Computed values

## BaTiO3 (space group Amm2), -1.5% biaxial strain in the (010) plane
GGA-PBE results
static dielectric constant: 55.6
lab value: unstrained BaTiO3 (orthorhombic, Amm2): static permittivity 800 (213 to 268 K, approximate, below 1e8 Hz)

## BeCdSi2P4 (space group I-4, #82), pressure: 12 GPa
GGA-PBE results
remark: doubtful
static dielectric constant: 12.0

## HfZr2TiO8 (space group C222), +3% shear strain between [010] and [100]
GGA-PBEsol results
static dielectric constant: 21.6

## ordered Cd0.5Zn0.5S (space group P-4m2, #115)
DFT-LDA results
static dielectric constant: 9.3

## CdZnSi2O6 (space group R3, #146)
GGA-PBEsol results
static dielectric constant: 14.0

## NaMgSb (space group P4/nmm)
GGA-PBE results
remark: doubtful
static dielectric constant: 17.7

## rocksalt potassium iodide
GGA-PBE results
static dielectric constant: 5.9
lab value: static permittivity 4.97 (NaCl structure, 200 K)

## potassium beryllium phosphide K4BeP2 (space group R-3m, #166)
GGA-PBE results
remark: doubtful
static dielectric constant: 8.7

## lanthanum copper oxysulfide (space group P4/nmm, #129), +1.5% biaxial strain parallel to (110), zero out-of-plane strain
GGA-PBE results
static dielectric constant: 30.1

## cubic perovskite barium zirconium oxide, (001) biaxial strain, ε = +1.5%
GGA-PBEsol results
static dielectric constant: 108.2
lab value: unstrained BaZrO3 (cubic perovskite, Pm-3m): static permittivity 36 (ceramic, 300 K, dielectric spectroscopy)

## zirconium disulphide (space group P-3m1, #164), -1.5% biaxial strain parallel to (0001), zero out-of-plane strain
PBE+D3(BJ) results
static dielectric constant: 37.9
lab value: unstrained ZrS2 (P-3m1): static permittivity 34.5 (in the basal plane, infrared reflectivity)

## 4H-carborundum, pressure: 6 GPa
GGA-PBEsol results
static dielectric constant: 10.5
lab value: SiC (4H, P63mc) at ambient pressure: static permittivity 9.7 (300 K)

## MgZnO2 (space group P3m1)
GGA-PBEsol results
static dielectric constant: 7.6

## ordered Sn0.5Si0.5O2 (space group Cmmm, #65), (001) biaxial strain, ε = +2%
GGA-PBEsol results
static dielectric constant: 13.5

## NaAgClBr (space group R3m, #160), (0001) biaxial strain, ε = -1.5%
GGA-PBEsol results
static dielectric constant: 8.8

## α-anhydrous beryllium sulfate
GGA-PBE results
static dielectric constant: 4.4

## indium gallium aluminum phosphide InGa3Al2P6 (space group P-4m2, #115), (110) biaxial strain, ε = -3%
GGA-PBEsol results
remark: doubtful
static dielectric constant: 12.1

## ScZnInO4 (space group R3m), +3% biaxial strain in the (0001) plane, other dimensions held
GGA-PBEsol results
static dielectric constant: 15.5

## α-PbO2-type tin(IV) oxide
GGA-PBEsol results
remark: doubtful
static dielectric constant: 12.9
lab value: SnO2 (cassiterite, P42/mnm): static permittivity 14 (natural mineral grains)

## calcium zinc oxide CaZn3O4 (space group Amm2, #38)
GGA-PBE results
remark: doubtful
static dielectric constant: 9.7

## 3C-aluminium nitride, +1.5% [111] uniaxial strain, lateral dimensions fixed
GGA-PBE results
static dielectric constant: 8.6
lab value: AlN (F-43m): static permittivity 8.07 (film, from the ellipsometric dielectric function)

## MgCdSSe (space group P3m1, #156), (10-10) biaxial strain, ε = -2.4%
GGA-PBE results
static dielectric constant: 8.5

## Na3OI (space group Pm-3m), +2.4% biaxial strain in the (001) plane
GGA-PBE results
static dielectric constant: 9.0

## indium gallium aluminum oxide In2GaAlO6 (space group P-6m2, #187), +1.5% strain applied along the [0001] axis
GGA-PBEsol results
static dielectric constant: 11.7

## ScInN2 (space group P-3m1), +1.2% uniaxial strain along [0001]
GGA-PBE results
remark: doubtful
static dielectric constant: 50.4

## magnesium monoxide, pressure: 20 GPa
r²SCAN results
static dielectric constant: 7.6
lab value: MgO (halite, Fm-3m) at ambient pressure: static permittivity 9.7

## BAl2N3 (space group P63mc, #186)
r²SCAN results
static dielectric constant: 11.1

## Rb2S (space group P63/mmc), on the lattice of K2S
GGA-PBEsol results
remark: doubtful
static dielectric constant: 13.6

## thortveitite-type indium pyrosilicate, pressure: 3 GPa
GGA-PBEsol results
static dielectric constant: 9.5

## scandium aluminum oxide ScAl3O6 (space group P-3m1, #164)
GGA-PBE results
static dielectric constant: 15.3

## hafnium(IV) oxide (space group I41/amd, #141), same cell size and shape as TiO2
GGA-PBEsol results
static dielectric constant: 15.1
lab value: HfO2 (phase not stated): static permittivity 25 (gate dielectric)

## InAl4N5 (space group R-3m), -0.75% biaxial strain in the (0001) plane
GGA-PBEsol results
static dielectric constant: 21.4